Computed values

Compound & Space group & Case & experiment & Theory & Remark & Result \\
\hline
ferroelectric LiTaO$_{3}$ & - & - & a = 5.159, c = 13.745 Å (powder XRD) & DFT-r2SCAN & - & a 5.137 Å; lattice parameter c 13.82 Å \\
ordered ScIn$_{0.5}$Ga$_{0.5}$O$_{3}$ & R3, no. 146 & - & - & DFT-PBEsol & - & a 5.289 Å; lattice parameter c 14.15 Å \\
ordered Hf$_{0.5}$Ti$_{0.5}$Ge & Amm2, no. 38 & - & - & DFT-PBEsol & - & a 7.478 Å; unit cell dimension b 3.803 Å; lattice parameter c 4.773 Å; ρ$_{calc}$ 9.092 g/cm3; average nearest-neighbour interatomic distance 2.639 Å; shortest interatomic distance 2.606 Å \\
gallium aluminum arsenide (GaAl$_{6}$As$_{7}$) & Cm, no. 8 & Pb on the Al site (site 5 of 6), 1 out of 18 & - & DFT-PBE & - & a 7.072 Å; unit cell dimension b 4.082 Å; lattice parameter c 23.45 Å; average distance from the dopant site to its 4 nearest neighbors 2.791 Å; change in cell volume per atom 2.080 % \\
Ga$_{6}$PAs$_{3}$Sb$_{2}$ & Pmm2, no. 25 & Sn on the Ga site (site 5 of 6), 8.33% Sn substitution & - & DFT-PBE & - & a 4.212 Å; unit cell dimension b 4.190 Å; lattice parameter c 17.67 Å; average distance from the dopant site to its 4 nearest neighbors 2.719 Å; change in cell volume per atom 2.999 % \\
alpha-Al2O3 & R-3c & W substituting for Al, 1 in 16 & - & DFT-PBE & - & a 4.855 Å; lattice parameter c 13.23 Å; average distance from the dopant site to its 6 nearest neighbors 2.091 Å; change in cell volume per atom 2.845 % \\
fcc Au & - & - & a = 4.07 Å (cubic), density 19.3 g/cm³ (pure) & DFT-PBE & - & a 4.156 Å; ρ$_{calc}$ 18.23 g/cm3; average nearest-neighbour interatomic distance 2.938 Å; shortest interatomic distance 2.938 Å \\
beta-Y$_{2}$Si$_{2}$O$_{7}$ & C2/m, no. 12 & Ti on the Y site, 1 out of 8 & - & DFT-PBE & - & a 6.858 Å; unit cell dimension b 8.969 Å; lattice parameter c 4.756 Å; average distance from the dopant site to its 6 nearest neighbors 2.114 Å; change in cell volume per atom -2.288 % \\
alpha-BiB$_{3}$O$_{6}$ & - & Sn on the B site (3-fold site), 1 out of 12 & - & DFT-r2SCAN & - & a 6.867 Å; unit cell dimension b 5.582 Å; lattice parameter c 6.604 Å; average distance from the dopant site to its 3 nearest neighbors 2.009 Å; change in cell volume per atom 6.155 % \\
titanium cobalt antimonide (TiCoSb) & R3m, no. 160 & Te on the Sb site, -2% biaxial strain in the (111) plane (indexed on the ordered cell), 1 in 8 & - & DFT-PBEsol & - & a 4.031 Å; lattice parameter c 10.27 Å; average distance from the dopant site to its 4 nearest neighbors 2.480 Å; change in cell volume per atom 0.065 % \\
1T-HfS$_{2}$ & - & - & a = 3.64, c = 5.84 Å (hexagonal), density 6.03 g/cm³ (hexagonal, theoretical density) & PBE+D3(BJ) & - & a 3.598 Å; lattice parameter c 5.755 Å; ρ$_{calc}$ 6.242 g/cm3; average nearest-neighbour interatomic distance 2.536 Å; average spacing between adjacent layers 5.755 Å \\
Zn$_{3}$S$_{2}$Se & I$\bar{4}$m2, no. 119 & at a (001) biaxial strain of -1.5% & - & DFT-PBEsol & - & a 3.794 Å; lattice parameter c 16.62 Å \\
hafnium tin sulfide (Hf$_{2}$SnS$_{6}$) & - & 2D sheet & - & DFT-PBEsol & - & a 3.604 Å; unit cell dimension b 18.88 Å; average nearest-neighbour interatomic distance 2.508 Å; out-of-plane distance between the outermost atoms 3.120 Å; average bond length from S to its 3 closest atoms 2.547 Å \\
ordered GaTe$_{0.5}$Se$_{0.5}$ & R3m, no. 160 & - & - & PBE+D3(BJ) & - & a 3.941 Å; lattice parameter c 24.35 Å \\
Ag4Al & R-3m & In substituting for Ag (next to 9 Ag and 3 Al), 3.57% In & - & DFT-r2SCAN & - & a 2.923 Å; lattice parameter c 34.65 Å; average distance from the dopant site to its 12 nearest neighbors 2.921 Å; change in cell volume per atom 0.982 % \\
niobium tungsten molybdenum silicide (NbWMoSi$_{6}$) & Fmm2, no. 42 & - & - & DFT-PBEsol & - & a 4.551 Å; unit cell dimension b 7.931 Å; lattice parameter c 13.65 Å; ρ$_{calc}$ 7.295 g/cm3; average nearest-neighbour interatomic distance 2.614 Å; shortest interatomic distance 2.605 Å \\
PtGeSb$_{2}$Te$_{5}$ & P3m1, no. 156 & - & - & rev-vdW-DF2 & - & a 4.161 Å; lattice parameter c 16.91 Å \\
Bi$_{2}$O$_{2}$Se & I4/mmm, no. 139 & - & a = 3.89 Å (body-centred tetragonal layered, X-ray diffraction) & DFT-PBE & - & a 3.925 Å; lattice parameter c 12.39 Å \\
Mn-Fe-Ni compound MnFe$_{3}$Ni$_{2}$ & P4/mmm, no. 123 & - & - & DFT-PBEsol & doubtful & a 2.452 Å; lattice parameter c 10.58 Å \\
hafnium nickel silicide (HfNi$_{2}$Si$_{2}$) & I4/mmm, no. 139 & Zr on the Hf site, 1 out of 5 & - & DFT-PBE & - & a 3.757 Å; lattice parameter c 9.691 Å; average distance from the dopant site to its 16 nearest neighbors 2.985 Å; change in cell volume per atom 0.285 % \\
hexagonal diamond Sn & P6$_{3}$/mmc, no. 194 & - & Sn (white (β), I41/amd): density 7.28 g/cm³ (298 K) & DFT-PBEsol & - & a 4.610 Å; lattice parameter c 7.570 Å; ρ$_{calc}$ 5.658 g/cm3; average nearest-neighbour interatomic distance 2.825 Å; closest contact distance among atoms other than hydrogen 2.825 Å \\
ordered Zr$_{0.5}$Ti$_{0.5}$O$_{2}$ & I$\bar{4}$m2, no. 119 & - & - & DFT-PBE & - & a 3.919 Å; lattice parameter c 10.25 Å \\
RuCo3Si4 & R3 & Zn substituting for Co, 1 in 12 & - & DFT-PBE & - & a 6.412 Å; lattice parameter c 7.882 Å; average distance from the dopant site to its 13 nearest neighbors 2.638 Å; change in cell volume per atom 1.086 % \\
Pd-Cu compound Pd$_{2}$Cu$_{3}$ & P4/mmm, no. 123 & - & - & DFT (LDA) & - & a 2.939 Å; lattice parameter c 14.24 Å \\